## tetragonal N₃NbTi₂(001) surface (space group I4/mmm), 6.4 Å thin film
PBEsol results
work function φ: 3.16 eV

## RbMnSb (space group P4/nmm), under -1.5% of biaxial strain in the (001) plane (on the ordered crystal's own axes)
PBE results
largest on-site spin moment: 4.102 μB
lab value: unstrained RbMnSb (P4/nmm): ordered moment = 4.22 μB (for Mn, at 9.9 K, by neutron diffraction)

## In2SeS (space group R3m)
rev-vdW-DF2 results
theoretical smallest direct gap: 0.483 eV

## tetragonal GeSi₃ (space group P4̄m2)
GFN1-xTB (tight binding) results
highest phonon frequency at q = 0 for the cell used in the calculation: 435.5 cm-1
mixing energy relative to Ge and Si in the Fd3̄m structure: -72.22 meV per atom